## Zr$_{6}$N [P$\bar{3}$1m]
the RPA on formation and cohesion (on r2SCAN's orbitals) results
remark: from hcp Zr
formation energy from exact exchange plus RPA correlation (EXX+RPA): -0.54 eV/atom

## Ti$_{2}$InN [P6$_{3}$/mmc]
the RPA on formation and cohesion (on r2SCAN's orbitals) results
remark: from hcp Ti and fcc In
formation energy from exact exchange plus RPA correlation (EXX+RPA): -1.09 eV/atom

## ilmenite-type lithium metaniobate [R$\bar{3}$]
the RPA on formation and cohesion (on r2SCAN's orbitals) results
formation energy from exact exchange plus RPA correlation (EXX+RPA): -2.67 eV/atom
E$_{coh}$ (RPA): 5.83 eV/atom
experiment: LiNbO3 (rhombohedral, R3c): formation enthalpy = -1342 kJ/mol (powder, 298 K, oxide melt solution calorimetry with thermochemical cycle)

## Ti$_{4}$MoC$_{4}$ [I4/m]
the RPA on formation and cohesion (on r2SCAN's orbitals) results
remark: from hcp Ti
formation energy from exact exchange plus RPA correlation (EXX+RPA): -0.75 eV/atom

## VNi6Ge [P4/mmm]
the RPA on formation and cohesion (on r2SCAN's orbitals) results
formation energy from exact exchange plus RPA correlation (EXX+RPA): -0.22 eV/atom

## Zr$_{2}$TiN$_{2}$ [C2/m]
the RPA on formation and cohesion (on r2SCAN's orbitals) results
remark: from hcp Zr and hcp Ti
formation energy from exact exchange plus RPA correlation (EXX+RPA): -1.53 eV/atom

## η2-CuAl [C2/m]
the RPA on formation and cohesion (on r2SCAN's orbitals) results
formation energy from exact exchange plus RPA correlation (EXX+RPA): -0.21 eV/atom
E$_{coh}$ (RPA): 3.45 eV/atom
experiment: formation enthalpy = -9.8 kcal/mol (298 K)

## NaCl-type indium monoarsenide
the RPA on formation and cohesion (on r2SCAN's orbitals) results
remark: from fcc In and grey As
formation energy from exact exchange plus RPA correlation (EXX+RPA): -0.10 eV/atom
experiment: InAs (F-43m): formation enthalpy = -58.6 kJ/mol (298 K)

## L12 Pt$_{3}$Sn
the RPA on formation and cohesion (on r2SCAN's orbitals) results
remark: from white Sn
formation energy from exact exchange plus RPA correlation (EXX+RPA): -0.47 eV/atom
experiment: formation enthalpy = -200 kJ/mol (give or take 0.022, at 298 K, by direct calorimetry)

## CuCd2AlTe4 [I-42m]
the RPA on formation and cohesion (on r2SCAN's orbitals) results
formation energy from exact exchange plus RPA correlation (EXX+RPA): -0.52 eV/atom
E$_{coh}$ (RPA): 2.69 eV/atom

## MgNi [Pm$\bar{3}$m]
the RPA on formation and cohesion (on r2SCAN's orbitals) results
formation energy from exact exchange plus RPA correlation (EXX+RPA): -0.12 eV/atom
E$_{coh}$ (RPA): 2.93 eV/atom

## trinickel phosphide [I$\bar{4}$]
the RPA on formation and cohesion (on r2SCAN's orbitals) results
formation energy from exact exchange plus RPA correlation (EXX+RPA): -0.36 eV/atom
E$_{coh}$ (RPA): 4.39 eV/atom
experiment: formation enthalpy = -200.2 kJ/mol, or -0.5187 eV/atom (298 K, relative to white phosphorus)

## B2 ScMg
the RPA on formation and cohesion (on r2SCAN's orbitals) results
formation energy from exact exchange plus RPA correlation (EXX+RPA): -0.05 eV/atom
E$_{coh}$ (RPA): 2.70 eV/atom

## AgSb [Pmma]
the RPA on formation and cohesion (on r2SCAN's orbitals) results
formation energy from exact exchange plus RPA correlation (EXX+RPA): 0.10 eV/atom
E$_{coh}$ (RPA): 2.64 eV/atom

## Co$_{2}$AlSn [Fm$\bar{3}$m]
the RPA on formation and cohesion (on r2SCAN's orbitals) results
remark: from ferromagnetic hcp Co and white Sn
formation energy from exact exchange plus RPA correlation (EXX+RPA): -0.17 eV/atom

## LaMg$_{6}$Ga$_{2}$ [P4/mmm]
the RPA on formation and cohesion (on r2SCAN's orbitals) results
formation energy from exact exchange plus RPA correlation (EXX+RPA): -0.26 eV/atom

## NiRhSn4 [I422]
the RPA on formation and cohesion (on r2SCAN's orbitals) results
remark: from white Sn
formation energy from exact exchange plus RPA correlation (EXX+RPA): -0.34 eV/atom

## V$_{4}$Mo$_{3}$Al [P4/mmm]
the RPA on formation and cohesion (on r2SCAN's orbitals) results
formation energy from exact exchange plus RPA correlation (EXX+RPA): -0.15 eV/atom

## Pd5Ge2 [C2/c]
the RPA on formation and cohesion (on r2SCAN's orbitals) results
formation energy from exact exchange plus RPA correlation (EXX+RPA): -0.44 eV/atom
E$_{coh}$ (RPA): 4.10 eV/atom

## Ta$_{6}$Al$_{7}$ [R$\bar{3}$m]
the RPA on formation and cohesion (on r2SCAN's orbitals) results
formation energy from exact exchange plus RPA correlation (EXX+RPA): -0.26 eV/atom
E$_{coh}$ (RPA): 5.72 eV/atom

## TaCo$_{2}$Al$_{5}$ [I4/mmm]
the RPA on formation and cohesion (on r2SCAN's orbitals) results
remark: from ferromagnetic hcp Co
formation energy from exact exchange plus RPA correlation (EXX+RPA): -0.42 eV/atom

## ScFe10Si2 [Immm]
the RPA on formation and cohesion (on r2SCAN's orbitals) results
formation energy from exact exchange plus RPA correlation (EXX+RPA): -0.19 eV/atom
E$_{coh}$ (RPA): 4.43 eV/atom

## Ca$_{2}$CuGa [P2$_{1}$/m]
the RPA on formation and cohesion (on r2SCAN's orbitals) results
formation energy from exact exchange plus RPA correlation (EXX+RPA): -0.26 eV/atom
E$_{coh}$ (RPA): 2.53 eV/atom

## Ti$_{3}$Rh$_{5}$ [Pbam]
the RPA on formation and cohesion (on r2SCAN's orbitals) results
remark: from hcp Ti
formation energy from exact exchange plus RPA correlation (EXX+RPA): -0.78 eV/atom